Simulation summary

## V₃Mn₉O₁₆ (C2, monoclinic)
PBE+U results
maximum spin magnetic moment on a single atom: 4.560 μ_B

## Ca₃Fe₂TiO₈ (P2₁, monoclinic)
DFT-r2SCAN results
maximum spin magnetic moment on a single atom: 4.090 μ_B

## KCuVN2 (P-4m2), -1.5% biaxial strain in the (001) plane
DFT-HSE06 results
remark: doubtful
maximum spin magnetic moment on a single atom: 1.094 μ_B

## Sr5Co2Cr3O14 (P1)
PBE+U results
maximum spin magnetic moment on a single atom: 3.110 μ_B

## Zr₉Cr₄Ni (P6₃/mmc, hexagonal)
DFT-PBE results
maximum spin magnetic moment on a single atom: 0.320 μ_B

## K₅Fe₃O₆ (I4̄2d, tetragonal)
PBE+U results
maximum spin magnetic moment on a single atom: 4.120 μ_B

## Mg₄MnO₅ (R3̄m, rhombohedral), uniaxially strained by -0.8% along [0001]
DFT-PBE results
maximum spin magnetic moment on a single atom: 4.433 μ_B
E_strained − E_unstrained: 0.639 meV atom⁻¹
longitudinal stress in uniaxial tension (+) or compression (−): -2.331 GPa

## CuCrO₂ (C2/m, monoclinic), uniaxially strained by +2.4% along [001]
DFT-PBEsol results
maximum spin magnetic moment on a single atom: 2.641 μ_B
E_strained − E_unstrained: 3.991 meV atom⁻¹
longitudinal stress in uniaxial tension (+) or compression (−): 5.627 GPa
experimental value: CuCrO2 (R-3m): ordered moment = 2.8 μB (for Cr, give or take 0.2, the largest moment of an elliptical helix, at 5 K, by neutron diffraction, on a single crystal)